DFT results

According to r2SCAN, tetragonal BaSe₃ [#113] (+2.25% biaxial strain parallel to (001)) has a calculated smallest direct gap of 1.355 eV. As measured, unstrained BaSe3 (P-421m) has a smallest direct gap of 1.7 eV (powder, optical absorption edge).